Calculated properties

Within DFT-LDA, the (100) surface plane of YTeF in P4/nmm (slab thickness = 8.1 Å) is found to have a calculated band gap of 1.34 eV. Within HSE06@PBE, the (100) surface plane of ordered Ge0.25Si0.75 in P2/m (6.4 Å layer with hydrogen surface passivation) is found to have a calculated band gap of 1.99 eV. Within HSE06@PBE, a two-dimensional crystal of ordered GaSe0.5S0.5 in R3m (layer number N = 1) is found to have a calculated band gap of 3.13 eV. Within HSE, the (110) surface plane of YScN2 in P4/mmm (slab thickness = 4.7 Å) is found to have a calculated band gap of 1.47 eV. As measured, NaBiS2 (alloy, Fm-3m) has a band gap of 1.4 eV (nanostructure, optical absorption). The (11-20) surface plane of NaBiS2 in R-3m (slab thickness = 8.1 Å) was studied in GGA-PBEsol, where its calculated band gap equals 1.80 eV. ordered K2Se1.5S1.5 in P1 was studied in r2SCAN+D3(BJ), where its calculated band gap equals 1.22 eV. NiFe in P4mm was studied in GGA-PBE, where its calculated band gap equals 0.00 eV. Within PBE0, the (110) surface plane of ordered Ge0.5Si0.5O2 in I4_1md (slab thickness = 6.5 Å) is found to have a calculated band gap of 5.61 eV.